Simulation summary

Within r2SCAN meta-GGA, Hf3WO8 in No. 47 (biaxial ε_∥ = +2%, (001) plane) (remark: doubtful: the average over energy may be far from the value at the Fermi level itself, and can even change the other way) is found to have an average DOS within approximately ±0.4 eV of the Fermi level of 0.412 states/eV per atom.
BiMnO2S in P4mm (on the lattice of BiCoO2S) was studied in GGA-PBE, where its average DOS within approximately ±0.2 eV of the Fermi level equals 0.157 states/eV per atom, its degree of spin polarisation around E_F equals 99.94 % and its maximum spin magnetic moment on a single atom equals 3.116 μ_B.
VFe4 in Fmmm was studied in GGA-PBEsol, where its cell volume per atom equals 11.1 Å^3/atom.
Within GGA-PBEsol, HfZrSnGeO8 in Pm (-1% uniaxial strain along [001]) is found to have a distance from Hf to its farthest first-shell neighbor of 2.094 angstrom and an avg. transverse strain ε_T of 0.376 %.
BeCd2HgTe4 in No. 25 was studied in GGA-PBEsol, where its K_0 equals 45 GPa.
Within MS2, SrPd2Ge2 in No. 139 is found to have a formation energy of -0.73 eV/atom.
Within r2SCAN meta-GGA, a two-dimensional crystal of WMo3SSe7 (-1% equibiaxial in-plane strain) is found to have a mean nearest-neighbor separation of 2.492 angstrom, a separation of the outermost nuclei along the surface normal of 3.425 angstrom, a shortest Se–X distance (X in the first shell) of 2.520 angstrom and a distance from Se to its farthest first-shell neighbor of 2.538 angstrom.
beta-MoB2 in No. 166 was studied in GGA-PBE, where its average DOS within approximately ±0.2 eV of the Fermi level equals 0.320 states/eV per atom and its energy per atom referenced to the P63/mmc structure equals -4.52 meV/atom.
Mo2SSe2Te in No. 156 (biaxial ε_∥ = +1.5%, (0001) plane) was studied in PBE+D3(BJ), where its cell parameter a equals 3.348 angstrom, its unit-cell parameter c equals 12.71 angstrom, its calculated density equals 6.859 g/cc, its mean nearest-neighbor separation equals 2.532 angstrom, its shortest S–X distance (X in the first shell) equals 2.425 angstrom and its distance from S to its farthest first-shell neighbor equals 2.425 angstrom.
Within PBE+D4, antifluorite Li2Se in Fm-3m is found to have an electron effective mass of 0.37 mₑ.
InGa3O6 in No. 8 (+1.5% [010] uniaxial strain) was studied in GGA-PBE, where its energy difference ΔE with respect to the unstrained lattice equals 1.723 meV/atom and its σ_uniaxial (tensile > 0) equals 3.226 GPa.
YScSi2O7 in No. 5 was studied in GW (G₀W₀@PBE), where its calculated lowest direct band-gap energy E_dir equals 7.627 eV.
Measurements on NbRu (P4/mmm) find a volume of 15.21 Å³/atom (diffraction). NbRu in No. 187 was studied in r2SCAN meta-GGA, where its cell volume per atom equals 15.7 Å^3/atom.
In3AuP4 in Pmmm was studied in GGA-PBEsol, where its average DOS within approximately ±0.2 eV of the Fermi level equals 0.365 states/eV per atom.
Within MEAM (force field), MnFe2Ni3 in No. 123 (remark: without LO-TO splitting) is found to have a highest optical phonon frequency at Γ of 267 1/cm.
WTi3Si2Ge2 in No. 6 (biaxial ε_∥ = -2.4%, (001) plane) was studied in PET-OMat-S (machine-learned potential), where its energy difference ΔE with respect to the unstrained lattice equals 14.07 meV/atom and its mean in-plane stress σ_∥ (positive = tensile) equals -6.244 GPa.
Within PET-OMAD-S (machine-learned potential), Hf4C3N in No. 65 (-1.5% [100] uniaxial strain) is found to have an energy difference ΔE with respect to the unstrained lattice of 3.357 meV/atom and a σ_uniaxial (tensile > 0) of -6.036 GPa.
Within PET-OMat-S (machine-learned potential), YbMg2Sb2 in P-3m1 (+1.5% biaxial strain in the (0001) plane) (remark: doubtful: it relaxed to a cell whose proportions differ from the given one's by over 8%) is found to have an energy difference ΔE with respect to the unstrained lattice of 3.488 meV/atom and a mean in-plane stress σ_∥ (positive = tensile) of 1.348 GPa.
Within rVV10, PbZrO3 in No. 99 (under biaxial strain of +3.6% in the (100) plane, other dimensions fixed) (remark: doubtful) is found to have a hole effective mass m_h* harmonically averaged over directions of 0.667 mₑ.
Pb3SnTi2O9 in P4/mmm was studied in PBEsol0, where its calculated lowest direct band-gap energy E_dir equals 3.642 eV.
TiNbC2 in P-6m2 was studied in AM05, where its average DOS within approximately ±0.2 eV of the Fermi level equals 0.684 states/eV per atom and its avg. Fermi velocity v_F equals 2.800 10⁵ m/s.
TlCN2 in No. 194 was studied in PET-OMAD-S (machine-learned potential), where its K_0 equals 44 GPa.
Within DFT-LDA, TaNbP2 in No. 44 (biaxial ε_∥ = -0.5%, (010) plane) is found to have a wavenumber of the lowest-lying optical phonon at the Brillouin zone centre (negative if imaginary) of 164.7 1/cm.
β-Li3PO4 was studied in r2SCAN meta-GGA, where its electron effective mass equals 0.61 mₑ.
CuNi2AuSn2 in No. 164 was studied in PET-OMat-S (machine-learned potential), where its cell volume per atom equals 15.7 Å^3/atom.
Within MACE-MPA-0+D3(BJ) (machine-learned potential), YLuSi2O7 in No. 5 is found to have a polycrystalline shear modulus in the Voigt-Reuss-Hill approximation of 63.53 GPa and an aggregate Young's modulus Y (VRH) of 166.2 GPa.
LuGa2AlO6 in No. 146 was studied in GGA-PBEsol, where its hole effective mass m_h* harmonically averaged over directions equals 1.986 mₑ.
Al7PAs6 in Imm2 (+1% biaxial strain in the (001) plane, other dimensions held) was studied in GFN1-xTB (tight binding), where its energy difference ΔE with respect to the unstrained lattice equals 1.906 meV/atom and its mean in-plane stress σ_∥ (positive = tensile) equals 1.380 GPa.
Mg2CdZnO4 in No. 160 was studied in PET-OMat-S (machine-learned potential), where its cell volume per atom equals 10.8 Å^3/atom.
Experimentally, HfO2 (monoclinic, P21/c) has a band gap of 5.7 eV. Within HSE06@PBE, o-HfO2 in No. 29 is found to have a calculated energy gap of 6.30 eV.
B2 TiRh in No. 221 was studied in GGA-PBEsol (remark: doubtful: the cell is unstable against strain in DFT), where its elastic constant C11 equals 160.6 GPa, its elastic constant C12 equals 230.1 GPa and its elastic constant C44 equals 66.29 GPa.
A two-dimensional crystal of PbPS3 (using the SnPS3 cell parameters) was studied in SCAN, where its E_vac − E_CBM equals 4.00 eV.